MgSbTe (P3m1, No. 156)
functional: r2SCAN+rVV10
volumetric mass density: 5.49 g/cm^3
formation energy with respect to competing phases: 36 meV per atom
atomization energy per atom: 3.02 eV/atom
Fermi-level density of states: 0.08 per eV per atom

Ti6Ge5 (Ibam), (101) surface
functional: r²SCAN
work function: 4.09 eV

AlSc₂BiTe₅ (Pm, No. 6)
functional: r2SCAN+rVV10
ΔH_f: -0.95 eV/atom

LiRbSe (P4/nmm, No. 129)
functional: r²SCAN
volumetric mass density: 3.56 g/cm^3
formation energy with respect to competing phases: -39 meV per atom
atomization energy per atom: 3.00 eV/atom

BiMgF6 (Fm-3m)
functional: r²SCAN
maximum on-site magnetic moment: 0.14 μB
magnetisation μ_0M: 0.00 T
energy of the lowest non-ferromagnetic order relative to the ferromagnetic state: -3.9 meV per magnetic atom

MnMo₃C (P4/nmm, No. 129)
functional: r²SCAN
shear elastic modulus: 104 GPa
Young's modulus E: 266 GPa

AlScPdTe₅ (P3̄m1, No. 164)
functional: r2SCAN+rVV10
ΔH_f: -0.73 eV/atom

SnTeS₄ (P2/c, No. 13)
functional: r2SCAN+rVV10
volumetric mass density: 4.32 g/cm^3
formation energy with respect to competing phases: 53 meV per atom
atomization energy per atom: 3.25 eV/atom

Ru₄GeAs₃ (R3, No. 146)
functional: r²SCAN
maximum on-site magnetic moment: 0.24 μB
magnetisation μ_0M: 0.09 T
magnitude of the spin polarisation of the Fermi-level density of states: 73 %
energy of the lowest non-ferromagnetic order relative to the ferromagnetic state: 7 meV per magnetic atom

NbF (P3₁, No. 144)
functional: r²SCAN
ΔH_f: -1.95 eV/atom

Co₄Mn₃Hf(211) slab (Im3̄m, No. 229)
functional: r²SCAN
γ_surf: 2.49 J m-2

Sn₂Ga₂O₃ (P2/m, No. 10)
functional: r2SCAN+rVV10
volume: 16.4 Å³/atom

SbSe₂ (C2/m, No. 12), no spin
functional: r2SCAN+rVV10
volume: 26.7 Å³/atom

WTaO₅ (C2/c, No. 15)
functional: r2SCAN+U
ΔH_f: -2.63 eV/atom

CrSe (I4/mmm, No. 139)
functional: HSE
ΔH_f: -0.68 eV/atom

Sn₂ZnAgTa₂TiGe (C2, No. 5)
functional: r²SCAN
ΔH_f: -0.15 eV/atom

SnCF₈ (Pc, No. 7)
functional: r²SCAN
volume: 14.8 Å³/atom

Li2MoP5O15 (P21/m)
functional: r2SCAN+U+rVV10
volumetric mass density: 2.88 g/cm^3
formation energy with respect to competing phases: 38 meV per atom

Y₃SbAs₂ (P3̄m1, No. 164)
functional: r²SCAN
calculated bandgap energy: 0.00 eV

VO₅P (Ama2, No. 40)
functional: r²SCAN
volume: 15.6 Å³/atom
experimental value: VO5P (Pnma): volume = 11.87 Å³/atom (diffraction)

CsMn4SbS3 (Cmcm)
functional: HSE
ΔH_f: -0.99 eV/atom

ScFe₃O₆ (C2/c, No. 15)
functional: r2SCANh
magnetization M: 0.00 Bohr magnetons per atom

Fe₄DyBaO₇ (P1, No. 1)
functional: r2SCAN+U+rVV10
volume: 13.7 Å³/atom

Au₂Co₂O₅ (P4₂mc, No. 105)
functional: r2SCAN+U
maximum on-site magnetic moment: 2.45 μB
magnetisation μ_0M: 0.00 T
energy of the lowest non-ferromagnetic order relative to the ferromagnetic state: -44 meV per magnetic atom

Ti₂NiLa₄N₇ (P4₂/mmc, No. 131)
functional: GGA-PBEsol
bulk modulus B: 142 GPa

InNaSe₂ (R3̄m, No. 166)
functional: r²SCAN
high-frequency dielectric constant ε_∞ (r2SCAN): 6.48

OsCr₃O₆F₂ (P2, No. 3)
functional: HSE
calculated smallest direct band-gap energy E_g,dir: 1.90 eV

NiLi₂B₂ (P4/mbm, No. 127)
functional: GGA-PBEsol
magnetization M: 0.00 Bohr magnetons per atom

Ca4MgO5 (R-3m)
functional: r2SCAN+U
ΔH_f: -3.19 eV/atom

SnGeS₃ (P2₁/m, No. 11)
functional: r2SCAN+rVV10
ΔH_f: -0.42 eV/atom

CoTi2WN5 (P3m1)
functional: r²SCAN
maximum on-site magnetic moment: 0.80 μB
magnetisation μ_0M: 0.00 T
magnitude of the spin polarisation of the Fermi-level density of states: 0.00 %
energy of the lowest non-ferromagnetic order relative to the ferromagnetic state: -9 meV per magnetic atom

GaTl₃Sb₄ (Cm, No. 8)
functional: r2SCAN+rVV10
volumetric mass density: 7.75 g/cm^3
formation energy with respect to competing phases: 87 meV per atom
atomization energy per atom: 2.64 eV/atom
Fermi-level density of states: 0.26 per eV per atom